First-principles data

BaP3 (C2/m)
functional: r2SCAN+rVV10
formation energy: -0.85 eV/atom

AgScSe2 (R-3m)
functional: r2SCAN
formation energy: -1.25 eV/atom

Mg2HfTiO6 (R3)
functional: r2SCAN
formation energy: -3.32 eV/atom

CsK4Cl5 (Pmmn)
functional: r2SCAN+rVV10
formation energy: -2.28 eV/atom

enargite (Cu3AsS4)
functional: r2SCAN
formation energy: -0.29 eV/atom
experiment: formation enthalpy -172.2 kJ/mol (powder, 298 K, EMF)

BaErCuSe3 (Cmcm)
functional: HSEsol
formation energy: -1.85 eV/atom

O (R-3)
functional: r2SCAN+D4
formation energy: 0.56 eV/atom

LiSrBe3F9 (R3)
functional: r2SCAN
formation energy: -3.59 eV/atom

BaB2O4 (Aea2)
functional: r2SCAN
formation energy: -2.88 eV/atom

CsInS2 (I4/mcm)
functional: PBE
formation energy: -0.92 eV/atom

SrLaO2I (Cmcm)
functional: r2SCAN+rVV10
formation energy: -3.11 eV/atom

MnSc2Se4 (Fd-3m)
functional: r2SCAN+rVV10
formation energy: -1.67 eV/atom

Rb2AgGaI6 (P21/c)
functional: r2SCAN+rVV10
formation energy: -0.92 eV/atom

Sr2Sb2O2S3 (P-1)
functional: r2SCAN
formation energy: -1.71 eV/atom

Zr2AsTe2 (R-3m)
functional: r2SCAN+D4
formation energy: -1.19 eV/atom

LiNi2MnO4 (P1)
functional: r2SCAN+U
formation energy: -1.70 eV/atom